## rhombohedral Ga2In2S3Se in R3m
HSE06+D3(BJ) results
remark: without LO-TO splitting
highest zone-center phonon: 335 cm⁻¹

## monoclinic niobium diarsenide (NbAs2) in C2/m, biaxial ε∥ = +1.5%, (001) plane
DFT (r2SCAN) results
lattice constant a: 9.514 Å
lattice constant b: 3.470 Å
lattice constant c: 7.827 Å
density: 7.220 g/cm³
mean distance to the nearest neighbour: 2.630 Å
shortest distance from As to its first shell of neighbours: 2.469 Å
measured: NbAs2 (C2/m): a = 9.402, b = 3.395, c = 7.821 Å (powder X-ray diffraction, on the paper's own axes); unstrained NbAs2 (monoclinic, C2/m): density = 7.41 g/cm³

## MnP-type NiSi in Pnma, +1.5% uniaxial strain along [010]
DFT-PBEsol results
electron-phonon coupling constant λ: 0.190
electrons' mean free path at 300 K: 16.73 nm

## MgIn2 in Cmmm
DFT (r2SCAN) results
formation energy: -0.08 eV per atom

## monoclinic Mg3LiRbO4 in Cm, cell parameters taken from RbLiCd3O4
hybrid DFT (HSE06) results
mean distance to the nearest neighbour: 2.152 Å
mean distance from the Mg site to its first shell of neighbours: 2.155 Å

## zinc-blende aluminum antimonide, biaxial ε∥ = -3.6%, (001) plane
HLE17 results
computed smallest direct gap: 1.751 eV
measured: unstrained AlSb (zincblende, F-43m): smallest direct gap = 2.3 eV (0 K, at zone centre)

## tetragonal InCuTi2 in P4/mmm
hybrid DFT (HSE06) results
lowest optical phonon at the zone centre (negative if imaginary): 122.6 cm⁻¹

## Al3InSb2Bi2 in Fmm2
PET-OMat-S (machine-learned potential) results
bulk modulus: 41 GPa

## trigonal Nb4CP2N in P-3m1
HSE12 results
density of states within about 0.2 eV of the Fermi level: 0.329 states/eV per atom

## hexagonal boron phosphide (BP) in P-6m2
TM results
density of states within about 0.2 eV of the Fermi level: 0.300 states/eV per atom
mean Fermi velocity: 14.59 10⁵ m/s
energy relative to the zinc blende structure: 1208 meV/atom

## orthorhombic AlCsSe2 in Ama2
DFT-PBEsol results
remark: without LO-TO splitting
highest zone-center phonon: 438 cm⁻¹

## hexagonal Al3NiIr2Ti3 in P-62m, biaxial ε∥ = +3%, (0001) plane
r2SCAN+rVV10 results
volume: 15.1 Å³ per atom

## orthorhombic Li2RbCsI4 in Imm2
DFT-PBEsol results
volume: 39.7 Å³ per atom

## orthorhombic ordered Cs0.75Rb0.25I in Cmmm, cell parameters taken from Cs3RbBr4
DFT (r2SCAN) results
mean distance to the nearest neighbour: 3.570 Å
mean distance from the I site to its 6 nearest neighbours: 3.613 Å

## Sn5S4Te in C2/m
DFT (r2SCAN) results
formation energy: -0.37 eV per atom

## hexagonal V2CN in P-6m2
MGGAC results
density of states within about 0.2 eV of the Fermi level: 0.545 states/eV per atom
mean Fermi velocity: 4.208 10⁵ m/s